First-principles data

InAs by PBE+D3 => modulus of elasticity in shear (isotropic) 25.5 GPa, tensile modulus (isotropic) 66.2 GPa, Poisson's ratio (polycrystalline average) 0.295, second-order elastic constant C$_{11}$ 75.5 GPa, second-order elastic constant C$_{12}$ 43.0 GPa, second-order elastic constant C$_{13}$ 43.0 GPa [expt.: shear modulus 28 GPa, Young's modulus 76 GPa (polycrystal), Poisson's ratio 0.282 (isotropic average of measured elastic constants), C11 83.3 GPa, C12 45.3 GPa]
Tl$_{3}$TaS$_{4}$ (I$\bar{4}$3m, #217) by revTPSS => enthalpy of formation -0.64 eV per atom
FePS$_{3}$ (C2/m, #12) by LAK => enthalpy of formation -0.43 eV per atom
rock-salt CsH (Fm-3m) by HSE06+D3 => calculated bandgap energy 3.17 eV [expt.: band gap 4.4 eV (at zero pressure)]
scheelite-type NaIO$_{4}$ (I4$_{1}$/a, #88) by DFT (LDA) => lattice parameter a 5.204 angstrom, cell length c 11.363 angstrom [expt.: a = 5.32, c = 11.93 Å (scheelite type)]
Ag$_{5}$SbS$_{4}$ (Cmc2$_{1}$, #36) by r2SCAN+D3 => lattice parameter a 7.772 angstrom, cell parameter along the b axis 12.308 angstrom, cell length c 8.564 angstrom [expt.: a = 7.84, b = 12.47, c = 8.54 Å (diffraction, on the paper's own axes)]
hcp Dy by DFT-r2SCAN (remark: 4f moments left out) => magnetic moment per atom 0.60 Bohr magnetons per atom [expt.: saturation moment per atom 10.33 μB]
Zn$_{3}$In$_{2}$S$_{6}$ (P3m1, #156), geometry: r2SCAN-rVV10 by r2SCAN with spin-orbit coupling => calculated minimum direct band gap 0.32 eV [expt.: band gap 2.8 eV (optical absorption)]
layered perovskite Sr$_{2}$TiO$_{4}$ by r2SCAN+D4 (remark: the highest of several in any direction) => LO phonon frequency at Γ 734 cm^-1
Rb$_{2}$Cu$_{2}$TiS$_{4}$ (P4$_{2}$/mcm, #132) by vdW-DF3-opt2 => enthalpy of formation -1.14 eV per atom
calcite-type GaBO$_{3}$ (R$\bar{3}$c, #167) by MS2 => enthalpy of formation -2.17 eV per atom
B$_{4}$C (Cm, #8) by DFT-PBEsol (remark: of the electrons alone, at long wavelengths) => index of refraction (n) 2.67, n$_{max}$ − n$_{min}$ 0.0368 [expt.: B4C (trigonal, R-3m): refractive index 3.231 (at 589 nm)]
CoGa$_{3}$ (P4$_{2}$/mnm, #136) by DFT-PBEsol => average volume per atom 15.2 Å³ per atom [expt.: volume 15.60 Å³/atom (diffraction)]
orthorhombic WTe$_{2}$ by revTPSS => lattice parameter a 3.439 angstrom, cell parameter along the b axis 6.254 angstrom, cell length c 14.706 angstrom [expt.: a = 3.496, b = 6.282, c = 14.073 Å (orthorhombic Td, earlier experimental lattice parameter, on the paper's own axes)]
tistarite (Ti$_{2}$O$_{3}$) by optB88-vdW => lattice parameter a 5.095 angstrom, cell length c 13.915 angstrom [expt.: a = 5.149, c = 13.642 Å (corundum, 298 K)]
Ni3S2 (R32) by HSEsol => magnetic moment per atom 0.00 Bohr magnetons per atom